Calculations on magnesium phosphide (space group P-3m1) with GW (G0W0@PBE) yield a computed energy band gap of 1.86 eV. As measured, Mg3P2 (Ia-3) has a band gap of 1.6 eV (approximate value).
Calculations on a sheet of Sb8Se6Te5S with PBE+D3(BJ) yield a computed energy band gap of 0.50 eV.
With DFT-PBEsol, we obtain for GeSiO4 (space group I41/a) (on the lattice of ZrSiO4) a computed energy band gap of 0.77 eV.
With DFT-PBEsol, we obtain for GaAl6As5Sb2 (space group R3m) (+1.6% biaxial strain in the (0001) plane, other dimensions held) (remark: doubtful: the gap is so narrow that the bands may be crossed or inverted) a computed energy band gap of 0.04 eV.
With rSCAN, we obtain for nitratine (NaNO3) (space group R-3c) a computed energy band gap of 3.49 eV.
With optB88-vdW, we obtain for Ni6GeSi (space group P4/mmm) (-3% biaxial strain in the (001) plane) a computed energy band gap of 0.00 eV.
With rev-vdW-DF2, we obtain for Fe2PCl (space group P4mm) (+2% uniaxial strain along [110], other dimensions held) a computed energy band gap of 0.00 eV.
Calculations on elpasolite Rb2KInF6 (+3.6% biaxial strain in the (001) plane) with HSE06@PBE yield a computed energy band gap of 7.34 eV.
Calculations on W3MoS8 (space group Pmm2) (-1% biaxial strain in the (010) plane) with HSE06@PBE yield a computed energy band gap of 1.34 eV. In the lab, Mo0.25W0.75S2 (alloy, P63/mmc) shows an optical gap of 1.9 eV (1 layer, reflectance contrast at room temperature).
With PBE0@PBE, we obtain for NaAgCl2 (space group P4/mmm) a computed energy band gap of 3.63 eV.
With PBE0, we obtain for CuPt-ordered In2PAs (+1% uniaxial strain along [0001], other dimensions held) a computed energy band gap of 1.16 eV.
Calculations on KFe2Sb2 (space group I4/mmm) with DFT-PBEsol yield a computed energy band gap of 0.00 eV.
With GW (G0W0@PBE), we obtain for HfO2 (space group P42/nmc) (at 9 GPa) a computed energy band gap of 6.29 eV. In experiments on HfO2 (P21/c) at ambient pressure, the band gap is 5.9 eV.
With DFT-PBE, we obtain for Ge2SiN4 (space group I-42d) (-1% biaxial strain in the (001) plane) a computed energy band gap of 2.30 eV.
With LAK, we obtain for Sn2GeSi (space group P-4m2) a computed energy band gap of 0.27 eV.
Calculations on half-Heusler HfNiSi with DFT-HSE06 yield a computed energy band gap of 0.92 eV.
With WC, we obtain for magnesium germanium nitride (space group P3m1) (at 8 GPa) a computed energy band gap of 0.39 eV. In the lab, MgGeN2 (Pna21) shows a band gap of 4.28 eV (film, optical transmittance).
With HSE06@PBE, we obtain for GaAlO3 (space group Cm) a computed energy band gap of 4.97 eV. Measurements on GaAlO3 (alloy, R-3c) find a band gap of 6.45 eV (film, XPS energy-loss onset).
With GW (G0W0@PBE), we obtain for Mo4S5Te3 (space group Pm) a computed energy band gap of 0.54 eV.
With DFT-PBE, we obtain for In2Al2AsSb3 (space group Pmm2) (-0.8% biaxial strain in the (100) plane) a computed energy band gap of 0.45 eV.
Calculations on CaPb2Zr3O9 (space group P4mm) (-1.5% biaxial strain in the (001) plane, other dimensions held) with DFT-HSE06 yield a computed energy band gap of 3.72 eV.
Calculations on Cd4Te3Se (space group P-43m) with PBE0 yield a computed energy band gap of 2.07 eV.
Calculations on K2TaBiO6 (space group P4/mmm) with DFT-r2SCAN yield a computed energy band gap of 0.00 eV.
With DFT-PBE, we obtain for Pd3Cu (space group Cmmm) (+0.8% biaxial strain in the (001) plane) a computed energy band gap of 0.00 eV.
Calculations on ZrTiO4 (space group P21/m) with PBE0 yield a computed energy band gap of 5.16 eV. When ZrTiO4 (alloy, Pbcn) is measured, the band gap is 3.65 eV (diffuse reflectance at room temperature).
With DFT-PBE, we obtain for BaMg2P2 (space group P-3m1) (+1.2% biaxial strain in the (10-10) plane) a computed energy band gap of 1.05 eV.
With DFT-PBEsol, we obtain for MgAl (space group R-3m) (-3% uniaxial strain along [1-100], other dimensions held) a computed energy band gap of 0.00 eV. As measured, unstrained MgAl (phase not stated) has a band gap of 0 eV (metallic, no gap).
With DFT-PBEsol, we obtain for Mg2SnSiSb4 (space group I-4) a computed energy band gap of 0.66 eV.
Calculations on In2Ga2S3Se (space group P3m1) (+0.5% biaxial strain in the (0001) plane) with HSE06@PBE yield a computed energy band gap of 1.49 eV.
Calculations on hexagonal lithium iodide (-2.25% biaxial strain in the (0001) plane, other dimensions held) with GLLB-SC yield a computed energy band gap of 7.42 eV. In the lab, LiI (P63mc) shows an optical gap of 6.12 eV (film, exciton spectrum).
With DFT (LDA), we obtain for HfTi3Si8 (space group Amm2) (-3% biaxial strain in the (100) plane) a computed energy band gap of 0.00 eV.
Calculations on In5P3As2 (space group R3m) with r2SCAN0+D4 yield a computed energy band gap of 1.49 eV. In experiments on In5P3As2 (alloy, F-43m), the band gap is 0.93 eV (film, 4 K, photoluminescence).